DFT (PBEsol) gives rhombohedral sodium chloride (R3m, #160) (constrained to the AgCl lattice) a calculated smallest direct gap of 5.150 eV. Experiment gives unstrained NaCl (Fm-3m) a band gap of 8.75 eV (at an uncertain temperature).
r2SCAN meta-GGA predicts that hexagonal scandium phosphide (P6₃/mmc, #194) (starting from the NiAs-type structure) has a lattice constant a of 3.736 Å, a lattice constant c of 6.448 Å, a density of 3.236 g/cm³, a mean distance to the nearest neighbour of 2.693 Å and a shortest distance from Sc to another atom of 2.693 Å. In the lab, ScP (Fm-3m) shows a density of 3.28 g/cm³ (X-ray).
PBEsol+DMFT gives antiperovskite CuFe₃N a largest lasting moment of a d shell in the paramagnet of 1.743 μB, a largest instantaneous moment of a d shell of 2.343 μB and a mass enhancement of the quasiparticles of 4.440.
HSE06 hybrid DFT gives rhombohedral Rh₃Li₂NaTe₆ (R3̄, #148) a calculated band gap of 0.52 eV.